{"formula": "KZrS2 (10-17)", "sg": "R-3m", "xc": "GGA-PBE", "work function [eV]": 2.14}
{"formula": "LaAcPtGe", "sg": "Amm2", "xc": "r²SCAN", "volume per atom [Å³/atom]": 27.9}
{"formula": "RbTa(AsO4)2", "sg": "P-3", "xc": "r²SCAN", "ρ [g/cm³]": 4.47, "E_hull (compound itself excluded from the hull) [meV atom⁻¹]": -11, "atomization energy per atom [eV/atom]": 5.10}
{"formula": "Ca3Mg3AlSi2 (11-21)", "sg": "P-62m", "xc": "r²SCAN", "Ead (intact H2, r2SCAN) [eV]": -0.10}
{"formula": "YPt3Ge (001)", "sg": "P4mm", "xc": "PET-MAD", "MLIP molecular adsorption energy of CH4 (MLIP-relaxed structures) [eV]": -0.38, "CH4 dissociation final-state energy EFS (adjacent fragments, ML potential energies and geometries) [eV]": 0.19}
{"formula": "Pb2Ti7SnO20", "sg": "P2/c", "xc": "HSE", "calculated lowest direct bandgap [eV]": 2.71}
{"formula": "WS2–WSe2 alloy (30% WSe2) doped with Nb to 10^20.55 cm⁻³ and grown at 1100 °C, anion share 0.8 and a hydrogen partial pressure of 10^0 bar", "xc": "VASP (PBEsol with hybrid band edges)", "remark": "hydrogen from H2 or its compound with the anion, whichever gives it the lower chemical potential", "log₁₀ of the valence-band hole concentration in cm⁻³": 20.55, "acceptor level above the valence band maximum [eV]": 0.172, "log10 concentration at the solubility limit (at./cm³)": 20.60, "supersaturation of the dopant [eV]": -0.0343}
{"formula": "Cd3O2Cl2", "sg": "P21/c", "xc": "r²SCAN+rVV10", "formation enthalpy [eV/atom]": -1.28}
{"formula": "B2 NdMg", "xc": "r²SCAN", "volume per atom [Å³/atom]": 29.6, "expt.": "volume 28.76 Å³/atom (diffraction)"}
{"formula": "K2CoIrS4", "sg": "P2/m", "xc": "r²SCAN+rVV10", "magnetic moment [μB per atom]": 0.00}
{"formula": "AcRuGe2", "sg": "Cmcm", "xc": "r²SCAN", "ρ [g/cm³]": 8.96, "E_hull (compound itself excluded from the hull) [meV atom⁻¹]": 2, "atomization energy per atom [eV/atom]": 5.10, "DOS at the Fermi level [per eV per atom]": 0.32}
{"formula": "NiBe4Al", "sg": "R3m", "xc": "r²SCAN", "calculated band gap [eV]": 0.00}
{"formula": "Th2AuSi3", "sg": "Imm2", "xc": "r²SCAN+rVV10", "volume per atom [Å³/atom]": 21.2}
{"formula": "WS2:Nb ([Nb] = 10^20.7 cm⁻³, growth temperature 1000 °C, anion share 0.75)", "xc": "VASP (PBEsol)", "remark": "an upper limit", "log10 of the compensating charge density in e/cm³": 12}
{"formula": "MoSe2: monolayer MoSe2 with 1 Mo, 1 Ti and 1 H added, structure ae6e63", "xc": "r²SCAN", "E_rel (start = 0) [eV]": -2.43}
{"formula": "CaP2SO9", "sg": "P2_1", "xc": "PBEsol ΔSCF, scaled to measurement", "position of the lowest-energy 4f-5d absorption band of trivalent cerium [eV]": 4.12, "Ce³⁺ 5d–4f emission energy [eV]": 3.99}
{"formula": "RbPbF3", "sg": "Pnma", "xc": "r²SCAN", "ρ [g/cm³]": 5.58, "E_hull (compound itself excluded from the hull) [meV atom⁻¹]": 24, "atomization energy per atom [eV/atom]": 3.92}
{"formula": "Cs2Sn2Se3", "sg": "I2_13", "xc": "r²SCAN+rVV10", "formation enthalpy [eV/atom]": -0.86}
{"formula": "CaMo2N3 (01-12)", "sg": "R3m", "xc": "r²SCAN+rVV10", "surface energy γ [J/m²]": 1.80}
{"formula": "orthorhombic perovskite LaInO3", "xc": "r²SCAN", "ρ [g/cm³]": 7.12, "E_hull (compound itself excluded from the hull) [meV atom⁻¹]": -31, "atomization energy per atom [eV/atom]": 5.77}
{"formula": "CsTlO", "sg": "C2/m", "xc": "r²SCAN+rVV10", "ρ [g/cm³]": 7.13, "atomization energy per atom [eV/atom]": 3.13}
{"formula": "TmNi4Zn", "sg": "F-43m", "case": "(111) surface", "xc": "RPBE", "DFT-RPBE adsorption energy E_ads of C [eV]": 1.86, "DFT-RPBE adsorption energy E_ads of O [eV]": -0.50, "difference in energy of adsorption (C minus O) at the GGA-RPBE level [eV]": 2.36}
{"formula": "MoIrPd", "sg": "P-3m1", "xc": "r²SCAN", "magnetic moment [μB per atom]": 0.00}
{"formula": "TaTc (100)", "sg": "Pm-3m", "xc": "r²SCAN+rVV10", "work function [eV]": 3.22}
{"formula": "Si: silicon with 1 B and 3 O added, and 1 Si removed, in charge state −1, structure 88986c", "xc": "Our DFT code (PBEsol)", "E_rel (start = 0) [eV]": -1.13}
{"formula": "cubic GaN doped with magnesium to a concentration of 10^16 cm⁻³ and annealed at 1000 °C after growth at 1100 °C, anion share 1 and a hydrogen pressure of 10^0 bar", "xc": "HSE (33% exact exchange)", "remark": "hydrogen from H2 or its compound with the anion, whichever gives it the lower chemical potential", "acceptor level above the valence band maximum [eV]": 0.351}
{"formula": "Th3O4Se2", "sg": "I4/mmm", "xc": "r²SCAN+rVV10", "volume per atom [Å³/atom]": 17.6}
{"formula": "4H-SiC, doped with 10^18.5 cm⁻³ Ga, grown at 1525 °C with anion share 0.8 and 10^0 bar of hydrogen", "xc": "VASP (PBEsol with hybrid band edges)", "remark": "hydrogen from H2 or its compound with the anion, whichever gives it the lower chemical potential", "log₁₀ of the valence-band hole concentration in cm⁻³": 15.28, "supersaturation of the dopant [eV]": 0.334}
{"formula": "K2MgCl4", "sg": "I4/mmm", "xc": "evGW0 from r²SCAN", "minimum direct band gap (evGW0) [eV]": 8.94}
{"formula": "KWO3 (110)", "sg": "Pm-3m", "xc": "r²SCAN", "surface energy γ [J/m²]": 1.41}
{"formula": "AlAs-on-InAs stack (InAs strain −0.5%, cation-first sequence)", "xc": "GGA-PBEsol", "unsigned barrier strain [%]": 6.72}
{"formula": "Ba–O in Al9Ga27N36", "xc": "HSE06 with charge correction, and PBE+U band edges corrected to HSE06", "defect energy level relative to the valence band maximum [eV]": 1.042, "EPL [eV]": 2.27}